crystal	space group	case	observed	functional	remark	result
TiPt2Al3	P-3m1	-	-	MACE-MPA-0 (machine-learned potential)	-	G_VRH 36.94 GPa; E_Hill 101.2 GPa; elastic tensor component C11 169.4 GPa; elastic tensor component C12 108.8 GPa; elastic tensor component C13 91.02 GPa; elastic tensor component C33 251.6 GPa
Co	Fm-3m	-	bulk modulus 182 GPa (300 K)	GGA-PBEsol	doubtful	bulk elastic modulus 253 GPa
SnAlMo6	Pm-3	-	-	PET-MAD-S 1.6 (machine-learned potential)	-	min. optical phonon freq. at Γ (imag. as negative) 135.0 1/cm
K4SiCO6	C2	at 8 GPa	-	HSEsol	-	calculated band gap 4.78 eV
ordered GaSe0.5S0.5	P-6m2	-	-	SevenNet-0+D3(BJ) (machine-learned potential)	-	ΔE_f -0.64 eV atom⁻¹
cubic MoPbO3	-	-	-	PBEsol+U	-	cell volume per atom 12.6 Å³/atom
NbTa2TiC4	P2/m	-	-	r2SCAN meta-GGA	-	average DOS within approximately ±0.2 eV of the Fermi level 0.328 states/eV per atom
VTi7	P-6m2	-1% biaxial strain in the (0001) plane	-	MEAM (force field)	-	cell volume per atom 16.9 Å³/atom
MoHfN2	P-3m1	+2% biaxial strain in the (0001) plane, other dimensions held	-	GGA-PBEsol	-	average DOS within approximately ±0.2 eV of the Fermi level 0.297 states/eV per atom; average Fermi velocity 3.780 10⁵ m/s
lead metagermanate (PbGeO3)	Pm-3m	-	bulk modulus 196 GPa (powder, Birch-Murnaghan fit to diamond-anvil-cell P-V data)	vdW-DF2	-	bulk elastic modulus 113 GPa
In2NP	P3m1	-	-	DFT-LDA	-	cell volume per atom 19.8 Å³/atom
ZrSiO4	C2	on the lattice of GeSiO4	-	r2SCAN meta-GGA	-	calculated smallest direct gap 5.605 eV
TaBiPb2O6	R-3	-	-	SevenNet-0 (machine-learned potential)	without LO-TO splitting	top zone-centre optical mode 686 1/cm
AlW6SiC4	P-6m2	on the lattice of Ti6AlSiC4	-	DFT-LDA	-	average DOS within approximately ±0.4 eV of the Fermi level 0.621 states/eV per atom
Ba3Ru2O7	I4/mmm	-	-	GGA-PBEsol	-	average DOS within approximately ±0.4 eV of the Fermi level 0.490 states/eV per atom; spin polarization near the Fermi level -15.85 %
Ni2ZnO4	Fd-3m	-1% biaxial strain in the (111) plane	-	GGA-PBEsol	-	lattice constant a 8.132 Å; crystal density 6.097 g cm⁻³; average nearest-neighbor distance 1.925 Å; shortest Zn–X distance (X in the first shell) 1.946 Å; longest Zn–X distance (X = first-shell neighbor) 1.957 Å; strain along the (111) plane normal 1.004 %